Computed values

When Na3POS3 (Cmc21) is measured, the volume is 20.36 Å³/atom (diffraction). LDA predicts that sodium trithiophosphate (R3m) (compare: structure) has a DFT-LDA atomic volume of 17.88 Å3/atom and a LDA-calculated formation enthalpy ΔH_f at 0 K of -1.301 eV per atom.
LDA predicts that Ti7N8 (titanium nitride) (Fm-3m) (compare: mixture) has a DFT-LDA atomic volume of 9.47 Å3/atom and a LDA-calculated formation enthalpy ΔH_f at 0 K of -1.994 eV per atom.
LDA gives K3Bi4Te8 (P-3m1) (compare: mixture) a DFT-LDA atomic volume of 34.05 Å3/atom and a LDA-calculated formation enthalpy ΔH_f at 0 K of -0.485 eV per atom.
In experiments on Ni2In (P63/mmc), the volume is 13.56 Å³/atom (diffraction). LDA predicts that hexagonal Ni2In (compare: mixture) has a DFT-LDA atomic volume of 12.98 Å3/atom and a LDA-calculated formation enthalpy ΔH_f at 0 K of -0.063 eV per atom.